Calculated properties

Experiment gives Ba2YInSe5 (Cmc21) a band gap of 2.31 eV (powder, diffuse reflectance). At the HSE06 level, Ba₂YInSe₅ (space group Cmc2₁) shows a theoretical band gap of 2.04 eV.
At the HSE06 level, BaHgGeTe₄ (space group Ama2) shows a theoretical band gap of 1.05 eV.